Calculated properties

- In6TeSSe4 (space group #8), under biaxial strain of -2.4% in the (001) plane: PBEsol+D3(BJ) calculated smallest direct gap 1.024 eV
- rock-salt ZnO (space group Fm-3m): GW (G₀W₀@PBE) calculated smallest direct gap 3.429 eV [expt.: ZnO (wurtzite, P63mc): band gap 3.44 eV (single crystal, 10 K, photoluminescence)]
- Na$_{2}$PbO$_{2}$ (space group C2/c, monoclinic): HSE03 calculated smallest direct gap 2.763 eV
- Ge2Sb2Se2Te3 (space group Cm), +1.5% biaxial strain in the (100) plane, other dimensions held: DFT (r2SCAN) calculated smallest direct gap 0.247 eV